First-principles data

Compound; Space group; System; Theory; Remark; Result; experimental value
HfTeHBr; R3m, rhombohedral; -; HSE06+D3(BJ); -; cell volume per atom 19.5 A^3/atom; -
Po3TeSe8; P2/m; -; rVV10; -; bulk modulus B_0 32 GPa; -
NaLiSO4; I-4, tetragonal; constrained to the NaLiSeO4 lattice; PBEsol; -; lowest zone-center optical phonon frequency (negative if imaginary) 111.4 cm^-1; -
MoN; P63/mmc; -; AM05; -; calculated band gap 0.00 eV; MoN (phase not stated): band gap 0 eV (a metal, no gap)
CaRhNiSi2; I-4m2, tetragonal; -; SOGGA; -; DOS near E_F (about ±0.2 eV) 0.549 states/eV per atom; -
CaMg2H6; P4/mmm, tetragonal; -; LDA; without LO-TO splitting; highest-frequency Γ mode without LO–TO splitting 1777 cm^-1; -
CoAuCu; P3m1; +2% biaxial strain in the (11-20) plane; r2SCAN; -; "DOS near E_F (about ±0.2 eV) 0.660 states/eV per atom; average v_F 4.467 10⁵ m/s; spin polarization near E_F -59.06 %; maximum spin magnetic moment on a single atom 2.074 μB; strain energy per atom 7.842 meV atom⁻¹; mean in-plane stress σ_∥ (positive = tensile) 4.587 GPa"; -
CsK2P; Fm-3m, cubic; -; HSE06; -; calculated band gap 1.91 eV; -
BaCdIn3; I-4m2, tetragonal; uniaxial strain ε = +2% along [100]; PET-MAD-S 1.6 (machine-learned potential); -; "strain energy per atom 1.711 meV atom⁻¹; σ_uniaxial (tensile > 0) 0.997 GPa"; -
YPtP; P-6m2, hexagonal; -; HSE06; -; cell volume per atom 18.9 A^3/atom; -
Ru2Si; P-62m; -; LDA; doubtful: it includes the strain energy of another functional's geometry; enthalpy of formation -0.28 eV/atom; -
LaLuCu2O2Se2; P4mm, tetragonal; -; SevenNet-0 (machine-learned potential); -; enthalpy of formation -2.00 eV/atom; -
Ca3MgO4; Cmmm, orthorhombic; uniaxial [001] strain of +1.6%, laterally clamped; DD-RSH-CAM; -; calculated band gap 7.20 eV; -
ordered Mg0.2Cd0.8Se0.2S0.8; I-4, tetragonal; -; PBEsol; -; enthalpy of formation -0.78 eV/atom; -
GaAlPN; P3m1; -; r2SCAN; -; enthalpy of formation -0.49 eV/atom; -
Ga5N4P; Imm2, orthorhombic; -; PET-OMAD-S (machine-learned potential); -; Debye temperature Θ_D from the average sound velocity 537.2 K; -
Al2Se5; I4/m, tetragonal; -; MS-PBEl; -; average electron effective mass 0.62 m0; -
Ga3As2Sb; P3m1, trigonal; -; PBEsol; -; cell volume per atom 24.6 A^3/atom; -
Zn2OS; I-42d, tetragonal; (100) biaxial strain, ε = -3.6%; HSE06; -; calculated band gap 2.58 eV; ZnO0.5S0.5 (alloy): band gap 2.6 eV (films by pulsed laser deposition and ALD)
ScZn2SbSO5; P1, triclinic; -; r2SCAN; -; cell volume per atom 12.5 A^3/atom; -
CuBC4N4; P-43m, cubic; (111) biaxial strain, ε = +2.4%; r2SCAN; -; "lattice parameter a 5.410 Å; crystallographic density D_x 1.875 g cm⁻³; average nearest-neighbor distance 1.276 Å; minimum distance from B to its nearest neighbors 1.587 Å; distance from B to its farthest first-shell neighbor 1.591 Å; out-of-plane strain ε_⊥ for the (111) orientation -3.540 %"; "unstrained CuBC4N4 (P-43m): density 1.94 g/cm³ (experimental density, not X-ray); unstrained CuBC4N4 (P-43m): a = 5.431 Å (X-ray diffraction)"
WP2; Cmc21; +6.75% shear strain between [010] and [100]; r2SCAN; -; "DOS near E_F (about ±0.2 eV) 0.166 states/eV per atom; free-carrier plasma energy averaged over all directions 2.302 eV; direction-averaged ρλ 42.91 10⁻¹⁶ Ω m²; strain energy per atom 28.64 meV atom⁻¹; shearing stress 9.130 GPa"; -
TaCu5; P4/mmm, tetragonal; -; EAM (force field); without LO-TO splitting; highest-frequency Γ mode without LO–TO splitting 261 cm^-1; -
YAuOS; Cmme, orthorhombic; -; RS-DDH; -; calculated band gap 1.19 eV; -